## MgAl2SiAs4 (I-42m, no. 121), temperature: 300
Boltzmann equation in the hybrid HSE06 results
mean lattice thermal conductivity at 300 K by the Boltzmann equation in HSE06: 35.53 W/(m K)
lattice thermal conductivity in its worst direction at 300 K by the Boltzmann equation in HSE06: 35.24 W/(m K)
ratio of the best direction's lattice thermal conductivity to the worst's at 300 K by the Boltzmann equation in HSE06: 1.02
mean width of the phonons, as a share of their frequency, at 300 K by the Boltzmann equation in HSE06: 0.40 %
share of the lattice thermal conductivity that is tunnelling between modes at 300 K by the Boltzmann equation in HSE06: 0.21 %

## magnesium mercury zinc antimonide (Mg2HgZnSb4) (P21, no. 4), (0 0 1) surface
DFT (r2SCAN) results
surface energy: 0.37 J/m²

## radium fluoride (RaF2) (Fm-3m, no. 225), (1 1 1) surface
DFT (r2SCAN) results
ionization potential: 7.35 eV

## TiPdPb (P-4m2)
DFT (r2SCAN) results
density: 9.76 g/cm³
energy above competing phases: 33 meV/atom
cohesive energy: 4.22 eV/atom

## Hg6Cd (R-3)
DFT (r2SCAN) results
density: 11.99 g/cm³
cohesive energy: 0.55 eV/atom
states at Fermi level: 0.28 per eV per atom

## sodium gallium bismuth antimonide (NaGaBiSb3) (Pnma, no. 62)
r2SCAN+rVV10 results
volume: 30.6 Å³ per atom

## ScAlO3 (Pbcn)
DFT (r2SCAN) results
volume: 12.1 Å³ per atom
expt.: ScAlO3 (Pnma): volume 9.30 Å³/atom (283 K, diffraction)

## CuAu-ordered CuInSe2
hybrid DFT (HSE06) results
computed band gap: 0.68 eV
expt.: CuInSe2 (chalcopyrite, I-42d): band gap 1.04 eV (single crystal, 300 K, spectroscopic ellipsometry)

## cesium manganese gallium fluoride (CsMnGaF7) (C2, no. 5), (1 1 0) surface
DFT (r2SCAN) results
remark: may be polar
surface energy: 0.41 J/m²

## Pd3CuZn5 (P-31m)
r2SCAN, for the best-conducting or the mean polarisation results
remark: above a zero of ε1 at 3.16 eV that is too damped to count
energy of the lowest plasmon for the best-conducting or the mean polarisation: 13.55 eV

## mercury indium selenide (HgIn2Se2) (P-3m1, no. 164)
r2SCAN with independent particles and HSE06's gap, at long wavelengths results
long-wave birefringence by independent particles: 0.317
long-wave refractive index by independent particles: 2.87

## Rb-Au compound Rb3Au7 (Cmmm, no. 65), (1 1 0) surface
DFT (r2SCAN) results
work function: 2.57 eV

## double perovskite Ba2YNbO6
DFT (r2SCAN) results
computed band gap: 3.53 eV
expt.: band gap 3.8 eV (powder, diffuse reflectance)

## cobalt rhodium sulfide (Co2RhS4) (Imma, no. 74)
DFT (r2SCAN) results
energy of formation: -0.57 eV per atom

## Ta-Mo-Ga-Sn compound Ta8MoGa2Sn (C2/c, no. 15), (1 0 0) surface
DFT (r2SCAN) results
surface energy: 2.13 J/m²

## indium niobium oxide (InNb2O6) (P42/mnm, no. 136)
DFT (r2SCAN) results
remark: the magnetic order is undecided
largest atomic moment: 0.23 μB
magnetisation: 0.11 T
size of the spin polarisation at Fermi level: 50 %
lead of parallel spins over the best other order: 0.0 meV per magnetic atom